Calculated properties

crystal; space group; case; theory; remark; result; measured
indium gallium aluminum arsenide InGaAlAs3; No. 8; uniaxial [001] strain of -1%; DFT (PBEsol); -; cell volume per atom 24 Å^3/atom; -
CCaSeZr; No. 156; -; r²SCAN+SOC; -; theoretical minimum vertical band gap 1.230 eV; -
NNaO3; No. 160; -; GW (G₀W₀@PBE); -; theoretical minimum vertical band gap 6.457 eV; -
beta-NbRu; -; -; SCAN; -; cell volume per atom 16 Å^3/atom; volume 16.14 Å³/atom (diffraction)
Ge2Si2TaW; No. 123; -; MACE-MPA-0 (machine-learned potential); -; "C44 112.0 GPa; νH 0.232; polycrystalline longitudinal sound velocity 5.601 km/s; vt (polycrystal) 3.309 km/s; θD from elastic constants 444.2 K"; -
Ga2PCl; P3m1; -; rev-vdW-DF2; -; "unit-cell edge length a 3.879 Å; unit-cell edge length c 33.02 Å; mass density 3.177 g cm⁻³; ⟨dNN⟩ 2.500 Å"; -
vanadium molybdenum tantalum carbide VMo2TaC4; No. 160; -; PET-OMAD-S (machine-learned potential); -; C44 187.5 GPa; -
barium copper phosphide BaCuP; No. 194; lattice parameters set to SrCuP values; DFT (PBEsol); doubtful; electronic density of states near the Fermi level (within about 0.2 eV) 0.080 states/eV per atom; -
vacancy-ordered double perovskite Rb2TeBr6; Fm-3m; -; PBE0@PBE; -; theoretical minimum vertical band gap 3.602 eV; -
lanthanum bismuth aluminum oxide LaBiAl2O6; No. 155; at p = 7.5 GPa; LAK; -; electron effective mass m* 0.33 mₑ; -
AgBr6K2Sb; No. 225; at p = 2 GPa; HSE06@PBE; -; theoretical minimum vertical band gap 2.688 eV; -
nickel cadmium zinc oxide NiCdZn2O4; No. 38; -; DFT (PBE); -; ΔHf -1.0 eV atom⁻¹; -
Ta-Nb-Ru compound TaNbRu2; No. 123; -3.6% biaxial strain parallel to (001); PET-OMat-S (machine-learned potential); -; cell volume per atom 16 Å^3/atom; -
metacinnabar (HgS); -; -; r²SCAN+rVV10; -; "polycrystalline longitudinal sound velocity 3.253 km/s; vt (polycrystal) 1.333 km/s; θD from elastic constants 152.0 K"; "HgS (cinnabar, P3121): longitudinal speed of sound 2.4 km/s, transverse speed of sound 1.27 km/s; HgS (phase not stated): Debye temperature 152 K (calorimetric, extrapolated to 0 K)"
Mg-Bi compound Mg3Bi; No. 221; lattice parameters set to Mg3Sb values; DFT (PBEsol); -; electronic density of states near the Fermi level (within about 0.2 eV) 0.368 states/eV per atom; -
BiTiO3; R3m; -; DFT-LDA; doubtful: it includes the strain energy of another functional's geometry; ΔHf -2.5 eV atom⁻¹; -